Simulation summary

Task: estimate the GW (G0W0@PBE) result for GaN (using the AlN cell parameters).
Answer: calculated smallest direct gap 3.753 eV
As measured, unstrained GaN (2H, P63mc) has a band gap of 3.44 eV (direct).

Task: estimate the DFT-PBEsol result for CaMg2Sb2 (P-3m1).
Answer: lattice constant a 4.643 Å, lattice constant c 7.464 Å, density 3.959 g/cm³, mean distance to the nearest neighbour 2.920 Å, shortest distance from Sb to its first shell of neighbours 2.843 Å and longest distance from Sb to its first shell of neighbours 3.230 Å
When it is measured, a = 4.66, c = 7.58 Å (Al2CaSi2 type, X-ray diffraction) and the density is 3.95 g/cm³ (Al2CaSi2 type, direct density measurement).

Q: What does DFT-PBEsol give for B3 BeSe?
A: The Poisson's ratio (Hill average) is 0.224, the longitudinal speed of sound in a polycrystal is 5.911 km/s, the transverse speed of sound in a polycrystal is 3.524 km/s and the elastic Debye temperature is 452.3 K.

Task: estimate the PW91 result for hexagonal Nb2BAs (#194) (using the Nb2CAs cell parameters).
Answer: density of states within about 0.2 eV of the Fermi level 0.282 states/eV per atom

Task: estimate the PET-OMat-S (machine-learned potential) result for tetragonal Al2InPAs2 (#119) (under biaxial strain of +1.5% in the (001) plane).
Answer: mean lattice thermal conductivity at 300 K 17.86 W/(m K), lattice thermal conductivity across the c axis at 300 K 21.07 W/(m K) and mean lattice thermal conductivity at 300 K with a single isotope of each element 17.89 W/(m K)

Task: estimate the DFT-r2SCAN result for trigonal Al3CuCo (#156).
Answer: formation energy -0.39 eV/atom

Q: What does DFT-PBE give for calcite LuBO3?
A: The electron effective mass is 0.47 m_e.

Q: What does DFT-PBEsol give for GaP?
A: The bulk modulus is 85 GPa.
In experiments on it, the bulk modulus is 91.43 GPa.

Q: What does DFT-PBEsol give for 6H-SiC (P63mc) (+0.8% biaxial strain in the (11-20) plane)?
A: The volume is 10.5 Å³/atom.
Measurements on unstrained SiC (6-layer polytype, P63mc) find a volume of 10.36 Å³/atom (diffraction).

Task: estimate the DFT-r2SCAN result for bcc K (ε_[110] = -2%, uniaxial).
Answer: electron-phonon coupling constant λ 0.104 and electrons' mean free path at 300 K 64.75 nm
Measurements on unstrained K (Im-3m) find an electron–phonon coupling constant of 0.11 (point-contact (transport-like) lambda, free-electron model, point-contact spectroscopy).

Task: estimate the PBEsol+D3(BJ) result for chalcopyrite GaAgTe2.
Answer: calculated smallest direct gap 0.379 eV
Measurements on it find a band gap of 1.32 eV (chalcopyrite, 298 K, direct).

Q: What does RPBE give for cubic BN (#216) (pressurized to 2 GPa)?
A: The calculated smallest direct gap is 8.836 eV.
Experiment gives BN (hexagonal (layered), P63/mmc) a smallest direct gap of 6.42 eV (film, 300 K, photocurrent excitation spectroscopy).